crystal  symmetry  system  functional  remark  volume [Å³ per atom]  expt.
SnBi2Te4  I-4m2  -0.5% uniaxial strain along [001]  MACE-MPA-0 (machine-learned potential)  -  35.5  -
Ni2AuIn3  Cmmm  +1% uniaxial strain along [010]  PBE  -  19.5  -
Sr2TiN2Br2  I4/mmm, no. 139  -  PBE  -  21.6  -
Fe2NiB  I-4  +1.5% biaxial strain in the (001) plane  SevenNet-l3i5 (machine-learned potential)  -  9.7  -
BaAl2ZrO6  R32, no. 155  -  MACE-MPA-0 (machine-learned potential)  -  11.2  -
Zn2SSe  R3m  -  PET-OMat-S (machine-learned potential)  -  21.9  -
MoP2  C2/m  -  PBEsol  -  14.3  -
TmCo2Si2  I4/mmm  -  MACE-MPA-0 (machine-learned potential)  -  14.4  -
SiWO4  Cmmm  -  PBE  -  9.6  -
LaLuAl2O6  Imm2, no. 44  -0.5% biaxial strain parallel to (100)  MACE-MPA-0 (machine-learned potential)  -  10.6  -
In2PAs  Ima2, no. 46  -  PET-OMAD-S (machine-learned potential)  -  26.8  -
W  -  -  LAK  -  16.2  volume 15.85 Å³/atom (298 K, diffraction)
PtGe2  P6/mmm, no. 191  -  PET-OMat-S (machine-learned potential)  -  17.4  PtGe2 (Pnnm): volume 17.39 Å³/atom (diffraction)
Mo2Cr2CN3  P3m1  -  MACE-MPA-0 (machine-learned potential)  -  9.3  -
GaPbTe  R-3m, no. 166  -  rev-vdW-DF2  -  32.2  -
24R-SiC  R3m, no. 160  uniaxial [1-100] strain of -1.2%  Tersoff (force field)  -  10.3  unstrained SiC (24-layer polytype, R3m): volume 10.37 Å³/atom (diffraction)
GeSi3C3Sn  P3m1, no. 156  -1.5% biaxial strain parallel to (0001)  GFN1-xTB (tight binding)  -  14.1  -
rutile TiO2  -  -  PBEsol  -  10.3  volume 10.38 Å³/atom (diffraction)
Ta  Im-3m, no. 229  -  r2SCAN  -  18.1  volume 18.06 Å³/atom (diffraction)
CuGa2O4  Fd-3m  -  PBE  not the ground state  10.8  -
InBNP  P3m1, no. 156  -  rSCAN  -  13.8  -
thortveitite-type Mn2V2O7  -  uniaxial [010] strain of +2.4%  PBEsol  -  12.2  unstrained Mn2V2O7 (C2/m): volume 12.85 Å³/atom (diffraction)
CdSnO2  P4mm, no. 99  at 0.5 GPa  LDA  -  15.8  -
Ag2Cu3NiSn2  Pm, no. 6  uniaxial [001] strain of +2%  PBEsol  -  15.1  -